Simulation summary

| compound | space group | system | measured | theory | cell volume per atom [Å³ per atom] |
|---|---|---|---|---|---|
| CaBCl5 | Cm, monoclinic | - | - | r2SCAN+rVV10 | 31.2 |
| NaYI3 | P6322, hexagonal | - | - | r2SCAN+rVV10 | 37.1 |
| Pt3SiH3 | P-3m1 | - | - | DFT (PBEsol) | 10.1 |
| NbMoSn | Cmcm | - | - | r2SCAN meta-GGA | 18.1 |
| MgIr4Al3 | P4/mmm, tetragonal | nonmagnetic calculation | - | r2SCAN meta-GGA | 13.7 |
| Pt7Ga | Fm-3m, cubic | - | - | r2SCAN meta-GGA | 15.3 |
| VReO6 | P1, triclinic | - | - | r2SCAN meta-GGA | 12.4 |
| TaRhP | Pnma | - | - | optB86b-vdW | 14.1 |
| CaSb3O4Br3 | I4mm, tetragonal | - | - | r2SCAN+rVV10 | 19.1 |
| PbSbO2Cl | Cmcm | - | volume 18.69 Å³/atom (diffraction) | HSE06 hybrid DFT | 19.1 |
| Rb2AgPdCl5 | Cmmm | - | - | HSE06 hybrid DFT | 30.7 |
| K2WO4 | C2/m | - | volume 18.36 Å³/atom (diffraction) | r2SCAN meta-GGA | 18.3 |
| K2In2Al3F13 | P-1, triclinic | - | - | r2SCAN+rVV10 | 13.9 |
| Li2GeI4 | Pnma, orthorhombic | - | - | r2SCAN meta-GGA | 33.5 |
| tetragonal InTe | I4/mcm, tetragonal | - | InTe (Fm-3m): volume 29.22 Å³/atom (diffraction) | r2SCAN meta-GGA | 33.3 |
| NbTeI | C2/m, monoclinic | - | - | r2SCAN+rVV10 | 29.1 |